With r2SCAN+rVV10 with independent particles and HSE06's gap, we obtain for chalcopyrite CdSnP₂ in I4̄2d, tetragonal (r2SCAN+rVV10 optimized structure) an optical dielectric constant of 9.99. Experimentally, CdSnP2 (I-42d) has an electronic permittivity of 10 (chalcopyrite). Calculations on rock salt EuS in Fm3̄m, cubic with PET-OMat, harmonic, on a structure that the potential relaxed and DFT didn't yield a νTO(Γ) of 190 cm-1. As measured, it has a zone-centre TO phonon of 178.4 cm⁻¹ (cubic, IR measurement). Calculations on orthorhombic YNiGe₃ in Cmmm, orthorhombic with B3LYP yield a mean atomic volume of 18.6 Å^3/atom. With rev-vdW-DF2, we obtain for spinel-type K₂Zn(CN)₄ an a-axis length of 12.498 Å. Experiment gives it a = 12.57 Å (H1_1 (spinel type), diffraction). Calculations on rock salt CrN with r2SCAN+D3 (remark: without LO-TO splitting) yield an ω_max(Γ) of 394 cm-1. Experimentally, CrN (Fm-3m) has a highest zone-centre phonon of 403 cm⁻¹ (film, 300 K, far-infrared ellipsometry). With r2SCAN+U, we obtain for chalcocyanite (CuSO₄) a ΔHf of -1.33 eV/atom. Measurements on it find a formation enthalpy of -771.4 kJ/mol (298 K). With optB88-vdW, we obtain for Cs2HgSe2 in Pbam a calculated bandgap of 1.75 eV. As measured, it has an optical gap of 3.0 eV (at an unstated temperature, by diffuse reflectance, on a powder). With RPBE, we obtain for FeB-type LaSi an a-axis length of 8.515 Å, a unit-cell parameter b of 4.041 Å and a length of lattice vector c of 6.106 Å. Experimentally, it has a = 8.38, b = 3.99, c = 6.02 Å (diffraction, on the paper's own axes). Calculations on C40 TaSi₂ in P6₄22, hexagonal with revTPSS yield a ΔHf of -0.64 eV/atom. As measured, it has a formation enthalpy of -27.9 kcal/mol (298 K). With MS2, we obtain for hexagonal WC in P6̄m2, hexagonal a mean atomic volume of 10.3 Å^3/atom. In experiments on WC (P-6m2), the volume is 10.38 Å³/atom (diffraction). Calculations on MnGeO3 in Pbca with r2SCAN+D3 (remark: D3 may have made this false) yield a longitudinal sound speed of 5.89 km s⁻¹, a shear sound velocity of 3.05 km s⁻¹ and a Debye temperature of 442 K. Measurements on it find a Debye temperature of 230 K (orthopyroxene (enstatite type), calorimetric, from heat capacity between 15.6 and 29 K). Measurements on MnGeO3 (ilmenite structure, R-3) find a longitudinal speed of sound of 6.96 km/s (polycrystal) and a transverse speed of sound of 3.61 km/s (polycrystal). Calculations on B2 TmCd with PBE yield a C33 of 79.5 GPa, a C44 of 45.3 GPa and a C66 of 45.3 GPa. Calculations on SmAlO₃ perovskite with PBE0 yield a total (electronic + ionic) dielectric constant of 18.6. In experiments on SmAlO3 (Pnma), the static permittivity is 20 (perovskite, ceramic, at microwave frequency). With BEEF-vdW, with its ensemble's spread, we obtain for rock-salt CoO in Fm-3m a ΔHf of -0.64 eV/atom. Experimentally, it has a formation enthalpy of -239.3 kJ/mol (cubic, 298 K). With PBE, we obtain for orthorhombic GdSi in Pnma, orthorhombic an a-axis length of 8.024 Å, a unit-cell parameter b of 3.869 Å and a length of lattice vector c of 5.769 Å. In the lab, it shows a = 7.973, b = 3.858, c = 5.753 Å (diffraction, on the paper's own axes). Calculations on BaHgS2 in Pmc21 with RPBE yield a ΔHf of -1.08 eV/atom. With PBEsol, we obtain for hexagonal Be in P6₃/mmc, hexagonal (remark: the same as without the splitting, since it has no polar mode) a maximum Gamma-point phonon wavenumber with the LO-TO correction of 698 cm-1. With PBE0, we obtain for c-Zr₃N₄ (based on the r2SCAN crystal structure) a calculated min. direct gap of 2.26 eV. In experiments on Zr3N4 (I-43d), the band gap is 1.6 eV (cubic Th3P4 type, direct; spectroscopy combined with theory, soft X-ray spectroscopy). Calculations on zinc blende ZnS with rVV10 yield a bulk modulus of 70 GPa. Measurements on ZnS (F-43m) find a bulk modulus of 77.6 GPa (zincblende). With BEEF-vdW, we obtain for Eu3In2P4 in Pnnm an a-axis length of 6.719 Å, a unit-cell parameter b of 16.135 Å and a length of lattice vector c of 4.334 Å. Experiment gives Eu3In2P4 (Pnnm) a = 6.699, b = 16.097, c = 4.271 Å (90 K, diffraction, on the paper's own axes). Calculations on orthorhombic Bi₂ZnB₂O₇ in Pba2, orthorhombic (based on the r2SCAN crystal structure) with HSE06 with spin-orbit coupling yield a calculated bandgap of 3.42 eV. In experiments on Bi2ZnB2O7 (phase not stated), the band gap is 3.03 eV. With RPBE, we obtain for trigonal Se in P3221 (remark: it relaxed far from the starting structure; of the electrons alone, at long wavelengths) a n of 1.90 and an optical anisotropy Δn of 1.02. As measured, it has a refractive index of 2.79 (single crystal, at 1060 nm, in the basal plane, 293 K) and a size of the birefringence of 1.04 (trigonal). Calculations on Heusler Ni₂TiGa with revTPSS yield an a-axis length of 5.810 Å. When it is measured, a = 5.88 Å (diffraction). With r2SCAN, we obtain for chalcopyrite CuAlSe₂ a ΔHf of -0.76 eV/atom.